According to DFT-PBEsol, Cu5Sc [No. 216] has a lowest optical phonon at the zone centre (negative if imaginary) of 92.04 cm⁻¹, an electron-phonon coupling constant λ of 0.383 and an electrons' mean free path at 300 K of 6.135 nm.
According to PET-OMat-S (machine-learned potential), kesterite SnZnCu2Se4 ((100) plane strained biaxially by +1%, remaining dimensions unchanged) has a lowest optical phonon at the zone centre (negative if imaginary) of 59.45 cm⁻¹.
At the MACE-MPA-0 (machine-learned potential) level, AlWB4 [No. 191] (remark: without LO-TO splitting) shows a highest zone-center phonon of 872 cm⁻¹.
According to PET-OMat-S (machine-learned potential), FeZrCa2O6 [No. 225] (keeping the Ba2ZrFeO6 lattice) (remark: without LO-TO splitting) has a highest zone-center phonon of 634 cm⁻¹.
According to DFT-r2SCAN, ordered ZnS0.4Se0.4Te0.2 [No. 160] has a lattice constant a of 3.992 Å, a lattice constant c of 49.00 Å, a density of 4.983 g/cm³, a mean distance to the nearest neighbour of 2.403 Å, a shortest distance from Zn to its first shell of neighbours of 2.317 Å and a longest distance from Zn to its first shell of neighbours of 2.634 Å.
At the r²SCAN+D3(BJ) level, trigonal Se (remark: doubtful: two programs disagree under rev-vdW-DF2) shows a lattice constant a of 4.317 Å, a lattice constant c of 5.021 Å, a mean distance to the nearest neighbour of 2.383 Å, a shortest distance from Se to its first shell of neighbours of 2.383 Å and a longest distance from Se to its first shell of neighbours of 2.383 Å. Experiment gives Se (P3121) a = 4.366, c = 4.959 Å (hexagonal (hP3)).
At the DFT-r2SCAN level, HgCs2GeSe4 [No. 82] shows a density of 5.099 g/cm³, a mean distance to the nearest neighbour of 2.739 Å, a lattice constant a of 7.954 Å, a lattice constant c of 8.801 Å and a mean distance from Cs to its 4 nearest neighbours of 3.668 Å.
At the DFT-r2SCAN level, Y2Co2Cu [Immm] (on the lattice of Y2Ir2Cu) (remark: doubtful) shows a lowest optical phonon at the zone centre (negative if imaginary) of -276.4 cm⁻¹.
At the DFT-PBEsol level, ordered Ca0.5Sr2.5As2 [No. 164] shows a volume of 30.8 Å³ per atom.
According to PET-OMat-S (machine-learned potential), Cu4ZrIn [No. 216] has a formation energy of -0.13 eV per atom.
According to RPA@r²SCAN, SrGeF6 [R-3m] has a formation energy of -3.25 eV per atom.
At the PBEsol0 level, In2ScLaO6 [No. 148] (under uniaxial strain of +1.6% in the [11-20] direction, other dimensions fixed) shows a calculated band gap of 4.94 eV.
At the GFN1-xTB (tight binding) level, wurtzite GaN [No. 186] (+2% (11-20) biaxial strain) shows a volume of 13.3 Å³ per atom. In experiments on unstrained GaN (P63mc), the volume is 11.52 Å³/atom (diffraction).
At the DFT-HSE06 level, V2InYO8 [No. 82] shows a calculated band gap of 3.58 eV.
At the DFT-HSE06 level, KHS [No. 11] (+2.4% (001) biaxial strain) shows a calculated smallest direct gap of 4.270 eV.
At the DFT-r2SCAN level, Bi2V2NbTi3 [No. 107] shows a formation energy of -0.01 eV per atom.